Calculated properties

Crystal	Symmetry	Case	Theory	Remark	Result	measured
α-YC$_2$	-	-2% uniaxial strain parallel to [110]	N12	without LO-TO splitting	top optical phonon 1709 cm-1	-
TiN	P-6m2, #187	-	r²SCAN+rVV10	-	net moment 0.38 μB/atom	-
ordered Cs$_{0.5}$Rb$_{0.5}$K$_2$TeH	I4/mmm, #139	-3% uniaxial strain parallel to [110]	HSE06	-	calculated band gap 3.14 eV	-
V2Al3	C2/m	+2% uniaxial strain along [001], other dimensions held	PET-OMAD-S (machine-learned potential)	without LO-TO splitting	top optical phonon 346 cm-1	-
Ni$_4$Zn$_3$Al	I4/mmm, #139	P = 7.5 GPa	HSE06	-	volume 11.3 Å³/atom	-
ordered In$_{0.6}$Ga$_{0.4}$Sb	R3m, #160	-	PET-OMat-S (machine-learned potential)	-	lowest optical phonon at the zone centre (negative if imaginary) 23.89 cm⁻¹; mean lattice thermal conductivity at 300 K 7.556 W/(m K); lattice thermal conductivity across the c axis at 300 K 7.952 W/(m K); mean lattice thermal conductivity at 300 K with a single isotope of each element 7.602 W/(m K)	-
Ta$_3$MoGe$_2$C$_2$	P3m1, #156	-	PBEsol	without LO-TO splitting	top optical phonon 666 cm-1	-
Al$_2$GeSe	I-42d, #122	+2% (001) biaxial strain	LDA	-	energy relative to the unstrained cell 5.057 meV/atom; mean in-plane stress, positive in tension 1.740 GPa	-
ordered Ga$_{0.25}$Al$_{0.75}$N	P3m1, #156	+1.2% uniaxial strain parallel to [0001]	TASK	-	calculated band gap 4.61 eV	Ga0.25Al0.75N (alloy, wurtzite, P63mc): band gap 5.25 eV (film, 300 K, deep-UV photoluminescence)
AgCoSe$_2$	I-42d, #122	-	BEEF-vdW	-	net moment 0.00 μB/atom	-
ordered In$_{0.8}$Al$_{0.2}$As$_{0.6}$Sb$_{0.4}$	R3m, #160	-	PBEsol	-	energy of formation -0.13 eV/atom	-
BaLa$_2$Ru	R3m, #160	-	HSE06	-	energy of formation -0.19 eV/atom	-
SrCoO$_6$Br	P312, #149	+0.5% uniaxial strain parallel to [0001]	r2SCAN	-	calculated band gap 1.33 eV	-
Hf$_2$InC MAX phase	-	P = 8 GPa	PBEsol	-	calculated band gap 0.00 eV	Hf2InC (211 MAX phase, P63/mmc) at ambient pressure: band gap 0 eV (a metal, no gap)
In5Al3As8	Cm	-	LDA	doubtful: it includes the strain energy of another functional's geometry	energy of formation -0.29 eV/atom	-
Li$_2$ScBO$_4$	I-4, #82	-	r2SCAN	-	calculated smallest direct gap 5.834 eV	-